Computed values

Formula, Symmetry, Case, Method, Remark, Result, measured
KLi4NBr2, R-3m, -, OFR2, doubtful: it includes the strain energy of another functional's geometry, energy of formation -1.09 eV/atom, -
La2Zn2Sn, Immm, -, r2SCAN, -, volume 25.6 Å³/atom, -
BTeF, Amm2, -, mBEEF, doubtful: it includes the strain energy of another functional's geometry, energy of formation -1.08 eV/atom, -
CsYHgBr6, P312, at p = 2 GPa, WC, -, calculated smallest direct gap 1.915 eV, -
Nb4Co3Ir, I4/mmm, -, PBEsol, -, lowest optical phonon at the zone centre (negative if imaginary) 57.24 cm⁻¹, -
Cs2SeF2Cl4, I4/mmm, +0.75% [110] uniaxial strain, HSE06, without LO-TO splitting, top optical phonon 473 cm-1, -
Hg4S3Te, Cm, -, rSCAN, doubtful: it includes the strain energy of another functional's geometry, energy of formation -0.18 eV/atom, -
zinc-blende CdS, F-43m, -, PBEsol+D3, -, volume 24.4 Å³/atom, volume 24.81 Å³/atom (diffraction)